When AgMgGd [P-62m] is calculated with PBE, the net magnetic moment is 0.00 μB/atom. We ran HSE06 on needle-like SrHfSe3 [Pnma] and found that its computed least direct gap is 0.89 eV and its computed band gap with spin-orbit coupling is 0.82 eV. We ran PBE on LiGd4Zn [P4/mmm] and found that its formation energy is -0.08 eV/atom. When CdBaSb2 [I4/mmm] is calculated with HSEsol, the formation energy is -0.73 eV/atom. When Ga2V5Ge [I4/mcm] (no spin) is calculated with PBE, the volume is 14.0 Å³/atom. We ran r2SCANh on Bi3AgO4Br2 [Amm2] and found that its computed least direct gap is 3.04 eV, its density is 8.19 g/cm³ and its energy above competing phases is 11 meV/atom. When Cr2Al3Na5O10 [P-1] is calculated with r2SCAN+U, the largest atomic moment is 2.45 μB, the magnetisation is 0.00 T and the lead of parallel spins over the best other order is -10 meV per magnetic atom. When rock-salt NaF [Fm-3m] is calculated with r2SCAN, the density is 2.88 g/cm³, the energy above competing phases is -639 meV/atom and the cohesive energy is 3.93 eV/atom. In the lab, it shows a density of 2.79 g/cm³ (villiaumite, cubic) and a cohesive energy of 3.97 eV per atom (with the zero-point energy taken out).